DFT results

Calculations on WRu$_4$Al$_3$ (I4/mmm) with PET-OMat-S (machine-learned potential) (remark: without LO-TO splitting) yield a top optical phonon of 363 cm-1.
Calculations on CoNiCu$_6$ (P4/mmm) with PET-OMat-S (machine-learned potential) (remark: without LO-TO splitting) yield a top optical phonon of 257 cm-1.
Calculations on Ga$_4$AlInN$_6$ (Cmmm) (uniaxial strain ∥ [001]: -1.6%) with PET-OMat-S (machine-learned potential) (remark: without LO-TO splitting) yield a top optical phonon of 706 cm-1.
With PET-MAD-S 1.6 (machine-learned potential), we obtain for Ta$_2$TiMo$_5$ (I4/mmm) (remark: without LO-TO splitting) a top optical phonon of 262 cm-1.
With MACE-MPA-0 (machine-learned potential), we obtain for MgPb$_3$Se$_2$Te$_2$ (Cmmm) (remark: without LO-TO splitting) a top optical phonon of 206 cm-1.
Calculations on NiO (Fm-3m) (+0.8% biaxial strain in the (001) plane) with rigid-ion Morse (force field) (remark: not the ground state; without LO-TO splitting) yield a top optical phonon of 377 cm-1. As measured, NiO (Fm-3m) has a highest zone-centre phonon of 399 cm⁻¹ (at room temperature, by infrared reflectivity, on a single crystal).
Calculations on Mg$_3$BN$_3$ (P4/mmm) (biaxial ε$_∥$ = +0.75%, (100) plane) with DFT (r2SCAN) (remark: without LO-TO splitting) yield a top optical phonon of 1765 cm-1.
With PET-OMat-S (machine-learned potential), we obtain for HfNi$_4$Zn (F$\bar{4}$3m) (remark: without LO-TO splitting) a top optical phonon of 389 cm-1.